N2Ta3V in No. 156 / optPBE-vdW / ΔEf -0.9 eV per atom
NiZnTe in P4/nmm / DFT (PBEsol) / ΔEf -0.1 eV per atom
Sr4ZnCdP2As2 in Pm / MACE-MPA-0 (machine-learned potential) / ΔEf -0.9 eV per atom
Mg5Te6Zn in No. 162 / DFT (r2SCAN) / ΔEf -0.9 eV per atom
CrFe4Ni in No. 216 / r²SCAN+rVV10 / ΔEf 0.4 eV per atom
VIr2Zn in P4/mmm / DFT-LDA / ΔEf -0.4 eV per atom
La2O2S in No. 58 / DFT-LDA / ΔEf -3.3 eV per atom; vs observed: La2O2S (P-3m1): formation enthalpy -1724 kJ/mol (powder, average of compiled experimental values)
BaSr3H4P4 in Imm2 / DFT (r2SCAN) / ΔEf -0.8 eV per atom
AsCuSe in No. 164 / DFT (r2SCAN) / ΔEf -0.1 eV per atom
Ag2AuBrSe3Te in No. 8 / DFT (r2SCAN) / ΔEf -0.1 eV per atom
Al5InP4Sb2 in No. 156 / DFT (r2SCAN) / ΔEf -0.4 eV per atom
Al5P2Sb3 in R3m / GAM / ΔEf 0.3 eV per atom
BaSrPt2Ge6 in Amm2 / vdW-DF-cx (remark: doubtful: it includes the strain energy of another functional's geometry) / ΔEf -0.7 eV per atom
HgLaMg2Zn in No. 63 / optB86b-vdW (remark: doubtful: it includes the strain energy of another functional's geometry) / ΔEf -0.3 eV per atom
Cu4Mg4Sb3Sn in No. 215 / PET-OMAD-S (machine-learned potential) / ΔEf -0.3 eV per atom
ScCdNi4 in F-43m / DFT (PBEsol) / ΔEf -0.4 eV per atom
MgHg3Te4 in R3m / PET-OMAD-S (machine-learned potential) / ΔEf -0.3 eV per atom
Sn4Se7S in R3m / rev-vdW-DF2 / ΔEf -0.4 eV per atom
Cu2In2Sr in No. 139 / DFT (r2SCAN) / ΔEf -0.2 eV per atom
As2Cd2Mg in No. 164 / MACE-MPA-0 (machine-learned potential) / ΔEf -0.2 eV per atom
Ge2PbSi5 in No. 8 / r²SCAN+SOC / ΔEf 0.1 eV per atom
ordered Ga1.5Al1.5NAs2 in No. 156 / hybrid DFT (HSE06) / ΔEf -0.3 eV per atom
Sb4Se3 in No. 166 / r²SCAN+D3(BJ) / ΔEf -0.2 eV per atom
xenotime O4PY in No. 141 / WC (remark: doubtful: it includes the strain energy of another functional's geometry) / ΔEf -3.1 eV per atom